First-principles data

Crystal	Symmetry	System	Theory	Result	observed
BiLi7S2	Pnma, no. 62	(100)-oriented surface	r²SCAN+rVV10	ionization potential 3.74 eV	-
mercury indium sulfide thiospinel	-	-	DFT-r2SCAN	electronic permittivity by r2SCAN 7.61	-
Cu3Mg	Pm-3m, no. 221	(211)-oriented surface	DFT-r2SCAN	surface energy 1.38 J/m²	-
Ba4Cu3O6(O2)	Cmcm	(010) surface	DFT-r2SCAN	surface energy 0.38 J/m²	-
InAlP2O8	C2/m, no. 12	-	DFT-r2SCAN	bulk modulus 118 GPa	-
InCd4AgTe2Se4	C2, no. 5	-	r²SCAN+rVV10	volume 30.1 Å³ per atom	-
TaPdAg	P4/nmm	-	DFT-r2SCAN	formation energy -0.19 eV per atom	-
γ-TiAl	P4/mmm	(110) surface	DFT-r2SCAN	work function 3.98 eV	-
LaRhAsO	P4/nmm	(001) surface	RPBE	adsorption energy of H by RPBE -0.56 eV	-
PdBa2O3	Immm, no. 71	-	DD-r²SCANH with spin-orbit coupling	excess of the least direct gap over the band gap by DD-r2SCANH 0.47 eV	-
Li4Ni9O11	R-3m	-	r²SCAN+U+rVV10	formation energy -1.40 eV per atom	-
YCuTe2	P-3m1	-	DFT-HSE06	calculated band gap 1.53 eV	YCuTe2 (low-temperature trigonal, P-3m1): band gap 0.6 eV (ceramic)
Mg2GeS4	Pnma, no. 62	(100)-oriented surface, against: water	HSE06, as a correction to r²SCAN	ionisation energy by HSE06 7.62 eV; electron affinity by HSE06 4.13 eV	-
Ni9Nb2Ta	I4/mmm, no. 139	(112)-oriented surface, no spin	DFT-r2SCAN	work function 4.27 eV	-
Cs2LiScCl6	Fm-3m	-	DD-RSH-CAM with spin-orbit coupling	calculated excess of the least direct gap over the band gap by DD-RSH-CAM 0.00 eV	-
FeAs3	P2_1/c, no. 14	-	DFT-r2SCAN	bulk modulus 96 GPa	-
WNb4O13	P1, no. 1	compare: mixture	RPBE against the same mixture relaxed again	energy in RPBE above the mixture of its competing phases 80 meV per atom	-
Co7Al4Te2	P4mm	-	DFT-r2SCAN	volume 13.9 Å³ per atom	-
MgSr2Sb2	Cmc2_1, no. 36	-	DFT-r2SCAN	volume 34.3 Å³ per atom	-
Li2Hg3Cd6GeTe4Se8	P-4	-	r²SCAN+rVV10	calculated band gap 0.75 eV	-
CoBO3	R-3c, no. 167	(10-14)-oriented surface, no spin	DFT-r2SCAN	ionization potential 6.97 eV	-
BiCu2SbS4	Pmn21	scheme: MBD-FI, parts: layers	HSE06+MBD-FI (on r²SCAN+D4's structures)	exfoliation energy in HSE06+MBD-FI 54.7 meV/Å²	-
Pm2SiO4Se	Pbcm, no. 57	-	DFT-r2SCAN	formation energy -3.30 eV per atom	-
Cu4SiTe4	Pnma, no. 62	-	DFT-r2SCAN	density 6.09 g/cm³; energy above competing phases 81 meV/atom; cohesive energy 3.30 eV/atom	-